DFT results

PtCaAs (P-6m2), Sr_Ca, dopant: Sr, 12.5% by r²SCAN (remark: doubtful) -> electronic density of states near the Fermi level (within about 0.4 eV) 0.375 states/eV per atom
Ti3N (R-3c), V substituting for Ti, 1 in 24 by r2SCAN+SOC -> electronic density of states near the Fermi level (within about 0.4 eV) 0.716 states/eV per atom
Zr5CSb3 (P63/mcm) by r²SCAN -> electronic density of states near the Fermi level (within about 0.4 eV) 0.521 states/eV per atom
Pd2Pt2SiGe (Imma) by HSE -> electronic density of states near the Fermi level (within about 0.4 eV) 0.161 states/eV per atom, formation energy referenced to the P4/nmm phases of PdPtGe and PdPtSi 4.864 meV per atom
W4Ta3N7 (P-6m2), Sn_W (site 1 of 2), dopant: Sn, 8.33% by r²SCAN -> electronic density of states near the Fermi level (within about 0.4 eV) 0.294 states/eV per atom
ZnPdSr (Pnma) by SOGGA -> electronic density of states near the Fermi level (within about 0.4 eV) 0.411 states/eV per atom
Cr2Zr3N5 (C2/m), neutral Va_Cr, cell size N_atoms = 30 by r²SCAN -> electronic density of states near the Fermi level (within about 0.4 eV) 0.255 states/eV per atom, DOS spin polarization near E_F -1.82 %, net spin magnetic moment per cell 11.66 μB, largest on-site spin moment 2.450 μB
BaCo2P4 (I4/mmm) by LAK -> electronic density of states near the Fermi level (within about 0.4 eV) 0.571 states/eV per atom
MoNb2N3 (P-6m2), F_N (site 2 of 3), site fraction 1/24 by r²SCAN -> electronic density of states near the Fermi level (within about 0.4 eV) 0.466 states/eV per atom
HfCu2Rb2Te4 (C2/m), As_Te (3-fold site), dopant: As, 8.33% by r²SCAN -> electronic density of states near the Fermi level (within about 0.4 eV) 0.177 states/eV per atom
Cr4NbHf (F-43m), Co_Cr, site fraction 1/16 by r2SCAN+rVV10 -> electronic density of states near the Fermi level (within about 0.4 eV) 0.847 states/eV per atom
Sc4InSeS2 (P2/m) by GGA-PBEsol -> electronic density of states near the Fermi level (within about 0.4 eV) 0.525 states/eV per atom
La2Au3Cu (Pmm2), Pt substituting for Au (next to 3 Au), 1 in 12 by SG4 -> electronic density of states near the Fermi level (within about 0.4 eV) 0.682 states/eV per atom
CrWB (Pnma) by r2SCAN+rVV10 -> electronic density of states near the Fermi level (within about 0.4 eV) 0.609 states/eV per atom
Heusler AlCu2Ti, Nb_Ti, site fraction 1/8 by LDA -> electronic density of states near the Fermi level (within about 0.4 eV) 0.485 states/eV per atom
C15 Pt2Eu by GGA-PBEsol -> electronic density of states near the Fermi level (within about 0.4 eV) 2.706 states/eV per atom, DOS spin polarization near E_F 78.91 %, largest on-site spin moment 6.761 μB; vs experimental value: ordered moment 7 μB (single crystal, for Eu, magnetization)